First-principles data

* CsPbGeO$_3$F (space group P$\bar{6}$m2, No. 187): evGW0@r2SCAN calculated minimum direct band gap 4.906 eV
* alpha-W, -1.5% uniaxial strain along [110]: LDA density of states within about 0.2 eV of the Fermi energy 0.465 states/eV per atom, ⟨v$_F$⟩ 8.353 10⁵ m/s, E(ε) − E(0) 4.470 meV/atom, applied uniaxial stress (σ > 0 for tension) -6.020 GPa
* NiVO$_4$ (space group P2/c, No. 13), at 3 GPa: r²SCAN maximum first-shell bond length around oxygen 2.006 angstrom, relative volume change -1.391 %
* AgAu3Al4O8 (space group Imm2): PBEsol (remark: doubtful) hole effective mass m$_h$* harmonically averaged over directions 0.434 m_0
* Ba$_2$SiSe$_2$S$_2$ (space group P2$_1$/m, No. 11): r2SCAN50 calculated minimum direct band gap 6.007 eV
* Sr$_5$B$_3$O$_9$F (space group Cm, No. 8): r²SCAN volume per atom 14.8 Å3/atom [experimental value: Sr5B3O9F (Pnma): volume 13.86 Å³/atom (diffraction)]
* wurtzite-derived Mg$_2$PN$_3$: HSE06 volume per atom 10.7 Å3/atom [experimental value: volume 10.87 Å³/atom (diffraction)]
* Rh$_4$Zn$_3$Bi (space group I4/mmm, No. 139): PET-MAD-S 1.6 (machine-learned potential) G$_H$ 62.24 GPa, Hill-averaged Young's modulus 165.4 GPa, second-order elastic constant C$_{11}$ 249.7 GPa, second-order elastic constant C$_{12}$ 106.6 GPa, second-order elastic constant C$_{13}$ 123.0 GPa, second-order elastic constant C$_{33}$ 241.2 GPa
* CsYHgSe3 (space group Cmcm), +1.5% uniaxial strain along [010]: HSE06 calculated minimum direct band gap 2.340 eV, E(ε) − E(0) 0.577 meV/atom, applied uniaxial stress (σ > 0 for tension) 0.408 GPa [experimental value: unstrained CsYHgSe3 (Cmcm): band gap 2.54 eV (single crystal, (001) face, single-crystal optical absorption)]
* Sr$_4$PbO$_5$ (space group I4, No. 79): SevenNet-0 (machine-learned potential) volume per atom 17.9 Å3/atom
* Nb3TiB2Sn2 (space group P3m1): r²SCAN E$_f$ -0.51 eV/atom
* Ag$_2$ZnSnS$_4$ (space group Ama2, No. 40): r²SCAN calculated minimum direct band gap 0.458 eV